LDA run on KMg4Sb3 (P4/mmm) finished: electron band mass = 0.36 m_e
r²SCAN run on ordered Si0.125Ge0.875 (P-4m2) finished: calculated bandgap energy = 0.51 eV
PET-OMAD-S (machine-learned potential) run on Lu3AlN (Pm-3m) finished: VRH shear modulus G = 66.52 GPa, E_VRH = 161.8 GPa, elastic stiffness constant C11 = 190.4 GPa, elastic stiffness constant C12 = 47.29 GPa, elastic stiffness constant C44 = 63.36 GPa, polycrystalline Poisson's ratio ν (Hill average) = 0.216
r²SCAN+D3(BJ) run on ordered NbS1.75Se0.25 (Cm) (remark: without LO-TO splitting) finished: highest Γ-point phonon frequency = 394 cm-1
r²SCAN+rVV10 run on isoferroplatinum (FePt3), +0.8% biaxial strain in the (001) plane (remark: not the ground state) finished: calculated bandgap energy = 0.00 eV
HSE03 run on V5Pd (Cmmm) finished: average volume per atom = 13.3 A^3/atom
GGA-PBEsol run on SrSn2 (P-3m1) finished: softest optical mode frequency at q = 0 (negative if unstable) = 103.0 cm-1
PBEsol+DMFT run on TiRuCoGa (F-43m) finished: calculated bandgap energy = 0.00 eV
HSE06 run on Ca6SnPbNF (F-43m) finished: calculated Eg^dir = 0.639 eV
vdW-DF3-opt2 run on α-CO (P213), at 1 GPa (remark: without LO-TO splitting) finished: highest Γ-point phonon frequency = 2118 cm-1 [lab value: CO (P213) at ambient pressure: highest zone-centre phonon 2139 cm⁻¹ (Raman scattering)]
r²SCAN run on ZrRuFePb (F-43m) finished: electronic density of states near the Fermi level (within about 0.2 eV) = 0.200 states/eV per atom, Fermi-surface average of vF = 1.665 10⁵ m/s
LDA run on Hf2GaN (R3m), at 2.5 GPa finished: electronic density of states near the Fermi level (within about 0.2 eV) = 0.346 states/eV per atom, Fermi-surface average of vF = 5.057 10⁵ m/s
r²SCAN+D3(BJ) run on Al2Te5 (Cc), on the lattice of In2Te5 (remark: without LO-TO splitting) finished: highest Γ-point phonon frequency = 377 cm-1
r²SCAN+rVV10 run on Ca2PbI6 (C2/m) finished: calculated bandgap energy = 3.34 eV
SCAN+rVV10 run on TiSnPtSe6 (P3m1) finished: E_f = -0.69 eV atom⁻¹
mBEEF run on SrCa2NSb (P4/mmm) finished: hole effective mass (harmonic mean over directions) = 0.251 m_e
LDA run on ZrNiSi (P4/nmm) finished: average volume per atom = 14.5 A^3/atom
GGA-PBEsol run on Sr3Cu2AgAs3 (R32) finished: average volume per atom = 22.7 A^3/atom
GGA-PBEsol run on LiYS2 (P4/mmm) finished: E_f = -1.83 eV atom⁻¹
HSE06 run on ordered ZrTa0.5Nb0.5O4F (P2) finished: softest optical mode frequency at q = 0 (negative if unstable) = 96.20 cm-1
HSE06 run on Sc2NiAs (Amm2), -2% biaxial strain in the (001) plane finished: softest optical mode frequency at q = 0 (negative if unstable) = 141.6 cm-1
GGA-PBEsol run on CaZn7O8 (P3m1), +0.75% biaxial strain in the (10-10) plane (remark: without LO-TO splitting) finished: highest Γ-point phonon frequency = 540 cm-1
r²SCAN run on Ba3In4O9 (R-3) finished: electron band mass = 0.27 m_e
DSH run on LiYSe2 (R-3m) finished: calculated Eg^dir = 3.920 eV
HSE06 run on RbLi2InBr6 (R-3) finished: calculated bandgap energy = 4.12 eV
r²SCAN+D3(BJ)-ATM run on Hg2OS (Cm) finished: E_f = -0.24 eV atom⁻¹
r²SCAN-L run on sphalerite-type cadmium(II) selenide, -1% biaxial strain in the (110) plane finished: calculated bandgap energy = 0.82 eV [lab value: unstrained CdSe (sphalerite, F-43m): band gap 1.7 eV (300 K, direct)]
LDA run on BaNi2Ga2 (I4/mmm) finished: calculated bandgap energy = 0.00 eV
RPA@r²SCAN run on HfPtS4 (P-3m1) finished: E_f = -1.14 eV atom⁻¹
SG4 run on BeZn4S2Se3 (R3m) finished: E_f = -0.66 eV atom⁻¹
MACE-MPA-0 (machine-learned potential) run on InAl2BSb4 (P3m1) finished: E_f = 0.12 eV atom⁻¹
r²SCAN run on YAg2Zn2 (I4/mmm), -1.2% biaxial strain in the (110) plane finished: electronic density of states near the Fermi level (within about 0.2 eV) = 0.495 states/eV per atom, strain energy per atom = 2.727 meV per atom, half-trace of the in-plane stress tensor (compression negative) = -1.981 GPa